First-principles data

With r2SCAN, we obtain for MnPtBeGa (I-4m2) a V/N of 13 Å3/atom.

With r2SCAN, we obtain for Ru4GdKP4 (P4/mmm) a magnetization M of 0.0 μ_B/atom.

Calculations on IrAl2O6 (P-31m) with r2SCAN yield a ρ_calc of 6.85 g/cc, a cohesive energy (E_coh) of 5.56 eV per atom and a density of states at the Fermi energy of 0.11 per eV per atom.

With r2SCAN, we obtain for ReF4 (Fdd2) a largest site-resolved magnetic moment of 1.28 Bohr magnetons, a Js of 0.00 T and an energy change from FM to the most stable non-FM ordering of -51.3 meV per magnetic atom.

With DD-r²SCANH with spin-orbit coupling, we obtain for SrCaO2 (I41/amd) a DD-r²SCANH Eg(min. direct) − Eg(fundamental) of 0.00 eV.

With HSE06, we obtain for FeOCl-type titanium nitride bromide a calculated E_gap of 1.6 eV.

Calculations on Mo2Rb3Cl9 (R3m) with r2SCAN yield a ρ_calc of 3.20 g/cc and a cohesive energy (E_coh) of 3.50 eV per atom.

Calculations on Ba3SiO (Pnma) with PBE yield a calculated E_gap of 0.4 eV. As measured, it has a band gap of 0.62 eV (orthorhombic inverse perovskite, ceramic, 300 K, diffuse reflectance).